Si3C5 in P-43m (-2.25% biaxial strain parallel to (001), zero out-of-plane strain) was studied in GFN1-xTB (tight binding), where its strain energy Es equals 18.76 meV per atom and its average in-plane stress (tensile positive) equals -14.49 GPa.
Within DFT (PBEsol), Al4Cd in R-3m ([11-20] axis strained uniaxially by +2%) is found to have a strain energy Es of 0.664 meV per atom and a longitudinal stress in uniaxial tension (+) or compression (−) of 0.619 GPa.
Within RPBE, NiPtMn2 in P4/mmm (remark: not the ground state; doubtful: it relaxed to a cell whose proportions differ from the given one's by over 8%) is found to have a polycrystalline longitudinal sound velocity of 4.689 km s⁻¹, a S-wave velocity of the polycrystalline material of 2.461 km s⁻¹ and a θD from the mean sound velocity of 336.9 K.
hafnium orthosilicate in C2/m was studied in r2SCAN meta-GGA, where its volume equals 12.0 Å³ per atom. As measured, HfSiO4 (I41/amd) has a volume of 10.73 Å³/atom (diffraction).
Al2FeCrGe2 in P-4m2 (+1% biaxial strain parallel to (100)) was studied in TPSS, where its density of states N(E) averaged over approximately EF ± 0.2 eV equals 0.393 states/eV per atom, its spin polarisation near the Fermi level equals -32.07 % and its largest local magnetic moment (spin contribution) equals 1.842 Bohr magnetons.
cuprite copper(I) oxide was studied in rigid-ion Morse (force field) (remark: without LO-TO splitting), where its highest optical phonon frequency at Γ equals 706 cm-1. As measured, it has a highest zone-centre phonon of 605 cm⁻¹ (cuprite, single crystal, infrared reflectance with Kramers-Kronig transformation).
Within CHGNet 0.3.0 (machine-learned potential), HfNiSi2 in Pmn21 (+1.5% biaxial strain in the (001) plane, other dimensions held) is found to have a strain energy Es of 6.066 meV per atom and an average in-plane stress (tensile positive) of 4.337 GPa.
Within DFT-LDA, omega-tungsten diboride is found to have a density of states N(E) averaged over approximately EF ± 0.4 eV of 0.260 states/eV per atom.
Within DFT (PBE), TaBiBa2O6 in Pmm2 (remark: doubtful) is found to have a hole effective mass (harmonic mean over directions) of 1.109 m0.
Cd2SbCl in P3m1 was studied in DFT (PBE), where its calculated band-gap energy equals 0.00 eV.
Co3Mo3Ta2 in Amm2 was studied in DFT (PBEsol), where its volume equals 14.1 Å³ per atom.
Within DFT (PBE), Al3InZn2O8 in R-3m is found to have a CBM effective mass of 0.28 m0.
AlMn3C in Pm-3m (at p = 10 GPa) was studied in r2SCAN meta-GGA (remark: doubtful), where its volume equals 11.5 Å³ per atom.
ZrGeTiSiS8 in I-4m2 (at p = 10 GPa) was studied in PW91 (remark: doubtful), where its density of states N(E) averaged over approximately EF ± 0.4 eV equals 0.367 states/eV per atom.
Within PBE+D3(BJ), BiAgO2 in P4mm (in the unit cell of AuBiO2) is found to have an average nearest-neighbor distance of 2.287 Å and an average nearest-neighbor distance at the 4-coordinate Ag site of 2.339 Å.
Within DFT (PBE), L12 Ni3Ge in Pm-3m is found to have a mean magnitude of the group velocity on the Fermi surface of 1.592 10⁵ m/s, a polycrystalline shear modulus in the Voigt-Reuss-Hill approximation of 86.00 GPa, a Young's modulus (Voigt–Reuss–Hill average) of 224.0 GPa, an elastic stiffness constant C11 of 273.7 GPa, an elastic stiffness constant C12 of 146.7 GPa and an elastic stiffness constant C44 of 105.4 GPa. Experiment gives Ni3Ge (Pm-3m) a C11 of 263 GPa (L12), a C12 of 143 GPa (single crystal) and a C44 of 103 GPa (single crystal).